Calculated properties

[GGA-PBEsol] wurtzite BN, +1% (101̄0) biaxial strain: static k value = 6.9; vs measured: unstrained BN (hexagonal, P63/mmc): static permittivity = 4.15 (ceramic, 298 K, hot-pressed, 100 Hz to 100 MHz)
[r²SCAN] ordered GaP₀.₂₅As₀.₇₅ (P3m1): calculated E_g = 1.09 eV; vs measured: GaP0.25As0.75 (alloy, F-43m): band gap = 1.72 eV (film, photoluminescence)
[LAK] MoNb₃Si₈ (P2/m), using the W₃MoSi₈ cell parameters: N(E) within ~0.4 eV of E_F = 0.251 states/eV per atom
[PBE+D3(BJ)] rock-salt BaSe (Fm-3m), +1.5% biaxial strain in the (001) plane: strain-induced change in total energy = 4.788 meV atom⁻¹, average in-plane stress (σ_xx + σ_yy)/2 (tensile > 0) = 1.366 GPa
[RPBE] ordered CuS₀.₈₇₅Se₀.₁₂₅ (P3m1) (remark: doubtful: it includes the strain energy of another functional's geometry): formation enthalpy = -0.04 eV/atom
[LDA] AgIn₂Sn₂ (I4/mmm), uniaxial strain ε = +2% along [110]: average volume per atom = 23.5 Å3/atom
[GGA-PBE] NbSSe, sheet: N(E) within ~0.2 eV of E_F = 0.938 states/eV per atom
[GGA-PBEsol] AlLiNbO₆Sc (Pm) (remark: doubtful): orientationally averaged effective hole mass (harmonic average) = 4.891 mₑ